First-principles data

GGA-PBEsol run on CuGaSnSiO6 in R3 finished: cell volume per atom = 10.2 Å^3/atom
HSE run on Rb3AsS4 in I-43m finished: cell volume per atom = 32.6 Å^3/atom
r²SCAN run on Y-Ir-Au-In compound Y3IrAu2In3 in P-62m finished: cell volume per atom = 22.3 Å^3/atom
GGA-PBEsol run on Ga5P3Sb2 in Imm2 finished: cell volume per atom = 23.1 Å^3/atom
PET-OMat-S (machine-learned potential) run on Hf2ZrNbN4 in R-3m finished: cell volume per atom = 11.6 Å^3/atom
GGA-PBEsol run on La2Ta4Si3GeC2 in I4mm finished: cell volume per atom = 17.4 Å^3/atom
r²SCAN run on Pt-Zn-Au compound Pt4ZnAu3 in Fmm2 finished: cell volume per atom = 15.9 Å^3/atom
SevenNet-0 (machine-learned potential) run on silver bismuth oxide Ag2BiO4 in I41/a finished: cell volume per atom = 13.6 Å^3/atom
TPSS run on magnesium mercury sulfide MgHg2S3 in Cmc21 finished: cell volume per atom = 25.6 Å^3/atom
r²SCAN run on Y2Ag2S2TeSe in P1 finished: cell volume per atom = 24.4 Å^3/atom
GGA-PBEsol run on Pb4AsI5 in C2/m finished: cell volume per atom = 38.1 Å^3/atom
PET-OMAD-S (machine-learned potential) run on Cd2Si in Fm-3m finished: cell volume per atom = 21.5 Å^3/atom
r²SCAN run on Gd2Co2B3C in P1 finished: cell volume per atom = 13.3 Å^3/atom
r²SCAN run on Ca4BiTe2Br in I4/mmm finished: cell volume per atom = 32.3 Å^3/atom
GGA-PBEsol run on Ti3Sb in Pm-3m finished: cell volume per atom = 17.2 Å^3/atom; vs experiment: Ti3Sb (Pm-3n): volume = 17.76 Å³/atom (diffraction)
r²SCAN+D3(BJ) run on Hf3Zr2S4Se6 in Cm finished: cell volume per atom = 24.3 Å^3/atom
MACE-MPA-0+D3(BJ) (machine-learned potential) run on YCuOSe in P4/nmm finished: cell volume per atom = 16.1 Å^3/atom
GGA-PBEsol run on W5Cr in C2/m finished: cell volume per atom = 15.0 Å^3/atom
rVV10 run on tantalum nickel telluride TaNi2Te3 in P21/m finished: cell volume per atom = 23.5 Å^3/atom
HSE06+D3 run on In5Ga3Te2Se4S2 in Pm finished: cell volume per atom = 28.6 Å^3/atom
GGA-PBEsol run on ordered In0.75Ga0.25P in Pm-3m finished: cell volume per atom = 19.5 Å^3/atom
SevenNet-0 (machine-learned potential) run on lanthanum yttrium oxide La2YO3 in P-3m1 finished: cell volume per atom = 16.2 Å^3/atom
GGA-PBEsol run on Ru6Al4SiGe in C2/m finished: cell volume per atom = 13.0 Å^3/atom
r²SCAN+SOC run on ruthenium palladium arsenide RuPdAs in F-43m finished: cell volume per atom = 15.8 Å^3/atom
GGA-PBEsol run on cadmium lead oxide CdPbO3 in R-3 finished: cell volume per atom = 13.9 Å^3/atom
GGA-PBEsol run on Nb4Ni3Pt in Fmm2 finished: cell volume per atom = 14.4 Å^3/atom
r²SCAN run on Sr-Y-Au-Zn compound SrYAu2Zn2 in C2/m finished: cell volume per atom = 22.9 Å^3/atom
r²SCAN run on CoNi4Cu5 in C2/m finished: cell volume per atom = 11.0 Å^3/atom
MACE-MPA-0 (machine-learned potential) run on strontium calcium magnesium germanide SrCaMg8Ge6 in I4/mmm finished: cell volume per atom = 22.6 Å^3/atom
MACE-MPA-0 (machine-learned potential) run on potassium rubidium tin chloride KRb2Sn2Cl8 in P-1 finished: cell volume per atom = 44.7 Å^3/atom
HSE run on cesium potassium cadmium phosphide Cs2K2CdP2 in R-3m finished: cell volume per atom = 41.3 Å^3/atom
r²SCAN run on SrCuAs in P-6m2 finished: cell volume per atom = 22.4 Å^3/atom